SevenNet-0 (machine-learned potential) run on CrPt2CoO4 [C2/m] (remark: doubtful: it relaxed to a cell whose proportions differ from the given one's by over 8%) finished: arithmetic mean of the Voigt and Reuss shear moduli = 39.24 GPa, E_VRH = 108.8 GPa
PET-OMat-S (machine-learned potential) run on trigonal TaTiMoP3 [P3m1] finished: arithmetic mean of the Voigt and Reuss shear moduli = 109.2 GPa, E_VRH = 270.8 GPa, elastic stiffness coefficient c11 = 251.8 GPa, elastic stiffness coefficient c12 = 94.44 GPa, elastic stiffness coefficient c13 = 132.7 GPa, elastic stiffness coefficient c33 = 388.3 GPa
r2SCAN meta-GGA run on tetragonal Cs3MnBr5 [I4/mcm] finished: largest on-site spin moment = 4.435 μ_B
PBE+D3(BJ) run on hexagonal WSnS4 [P-6m2], +2.4% isotropic strain within the (0001) plane finished: mean atomic volume = 20 Å³/atom
PET-OMat-S (machine-learned potential) run on AgIn [P4/mmm], +3.6% biaxial strain in the (001) plane (remark: without LO-TO splitting) finished: maximum zone-center phonon frequency (no LO-TO splitting) = 106 cm^-1
MACE-MPA-0 (machine-learned potential) run on cubic NbV [Pm-3m] finished: formation energy from the elements = 0.1 eV per atom
PET-OMat-S (machine-learned potential) run on Ga5AlSb6 [Cm] finished: arithmetic mean of the Voigt and Reuss shear moduli = 27.61 GPa, E_VRH = 68.55 GPa, ν_H = 0.241, empirically estimated Vickers hardness = 4.170 GPa, polycrystalline longitudinal elastic wave velocity v_l = 3.989 km s⁻¹, transverse acoustic velocity v_T in polycrystalline form = 2.329 km s⁻¹
LAK run on Ag2MgPb [P63/mmc] finished: N(E) within ~0.2 eV of E_F = 0.214 states/eV per atom
GGA-PBEsol run on ferroelectric orthorhombic HfO2, +1.2% isotropic strain within the (001) plane finished: longest Hf–neighbour distance in the first coordination sphere = 2.249 Å, (001) out-of-plane strain = -0.746 %
GGA-PBEsol run on tetragonal Fe7PtPd6 [P4/mmm], +0.75% isotropic strain within the (001) plane finished: mean atomic volume = 13 Å³/atom
HSEsol run on α-Mg3Sb2, -1.5% isotropic strain within the (0001) plane finished: calculated energy band gap = 0.7 eV; vs measured: unstrained Mg3Sb2 (P-3m1): band gap = 0.82 eV (0 K)
r²SCAN+rVV10 run on MoH6 [Im-3m] finished: mass density = 3.607 g cm⁻³, nearest-neighbor distance averaged over all atoms = 0.998 Å, cell parameter a = 4.545 Å, average H-site bond length (first coordination sphere) = 0.857 Å
PBE+D3(BJ) run on trigonal Mo2Se3Te [P3m1], under uniaxial strain of -2.4% in the [11-20] direction finished: strain-induced change in total energy = 6.698 meV atom⁻¹, uniaxial stress (tension positive) = -4.340 GPa
GGA-PBEsol run on SrPt2 [Fd-3m], on the lattice of BaPt2 finished: N(E) within ~0.2 eV of E_F = 0.689 states/eV per atom, arithmetic mean of the Voigt and Reuss shear moduli = 48.24 GPa, E_VRH = 125.4 GPa, elastic stiffness coefficient c11 = 156.9 GPa, elastic stiffness coefficient c12 = 78.31 GPa, elastic stiffness coefficient c44 = 55.31 GPa
GGA-PBEsol run on tetragonal HfTiZr2O8 [P-42m], under uniaxial strain of -1.5% in the [001] direction finished: mean atomic volume = 11 Å³/atom
HSE06@PBE run on rhombohedral TlBiS2 [R-3m], P = 0.5 GPa finished: calculated minimum direct band gap = 0.834 eV; vs measured: TlBiS2 (R-3m) at ambient pressure: band gap = 0.4 eV
SevenNet-l3i5 (machine-learned potential) run on monoclinic Li2CuAl3O6 [C2/m] finished: formation energy from the elements = -2.4 eV per atom
DFT-LDA run on orthorhombic Sc2PCl [Fmmm] (remark: without LO-TO splitting) finished: maximum zone-center phonon frequency (no LO-TO splitting) = 361 cm^-1
DFT-LDA run on tetragonal CrN [I4/mmm], +1.5% shear deformation between [110] and [001] finished: largest on-site spin moment = 1.919 μ_B; vs measured: unstrained CrN (orthorhombic, Pnma): ordered moment = 2.4 μB (for Cr)
revPBE run on monoclinic IrPt2TiSi4 [Pm], at the lattice parameters of IrPt2NiSi4 finished: calculated energy band gap = 0.0 eV
GGA-PBEsol run on monoclinic MgZnSi2O6 [Cm], +0.5% isotropic strain within the (100) plane finished: cell parameter a = 12.65 Å, cell length b = 2.913 Å, c-axis lattice parameter = 5.636 Å, mass density = 3.930 g cm⁻³, nearest-neighbor distance averaged over all atoms = 1.709 Å, shortest bond length from Mg to its first coordination sphere = 1.986 Å
SevenNet-0 (machine-learned potential) run on LuAg2NiO4 [C2/m] finished: lowest ω_opt(Γ) (< 0 if imaginary) = 46.30 cm^-1
rev-vdW-DF2 run on orthorhombic SnTe [Cmcm] finished: cell parameter a = 4.510 Å, cell length b = 12.38 Å, c-axis lattice parameter = 4.565 Å, mass density = 6.420 g cm⁻³, nearest-neighbor distance averaged over all atoms = 2.945 Å, closest interatomic contact involving tin = 2.945 Å; vs measured: SnTe (cubic, Fm-3m): density = 6.472 g/cm³ (single crystal, 80 K)
BLYP run on Nb2CrSe4 [C2/m], +2% uniaxial strain along [100] (remark: doubtful) finished: mean atomic volume = 21 Å³/atom; vs measured: unstrained Nb2CrSe4 (C2/m): volume = 19.17 Å³/atom (diffraction)
GGA-PBEsol run on BiAsN2F2, 2D slab finished: E_vac − E_VBM = 6.0 eV
GGA-PBEsol run on orthorhombic Zr2Ti2CrN5 [Immm], under uniaxial strain of +3% in the [100] direction finished: longest Cr–neighbour distance in the first coordination sphere = 2.173 Å, average transverse strain = -0.727 %
GGA-PBE run on orthorhombic LiGaSSe [I212121] finished: K_0 = 40 GPa
PET-OMat-S (machine-learned potential) run on Au2AlSn [P-6m2], -2.25% uniaxial strain along [0001], other dimensions held finished: lowest ω_opt(Γ) (< 0 if imaginary) = 41.66 cm^-1
GGA-PBE run on rhombohedral Li2NbPO6 [R3] (remark: doubtful) finished: hole conductivity effective mass (directional harmonic mean) = 3.056 m_0
DFT-LDA run on trigonal InGa3Se3S [P3m1] finished: mean atomic volume = 24 Å³/atom
MACE-MPA-0 (machine-learned potential) run on MoSi3C4 [Cm], -3% uniaxial strain along [001] finished: strain-induced change in total energy = 8.362 meV atom⁻¹, uniaxial stress (tension positive) = -8.023 GPa
GLLB-SC run on monoclinic Ga3PAs2 [Cm], under uniaxial strain of +2% in the [010] direction finished: calculated energy band gap = 1.0 eV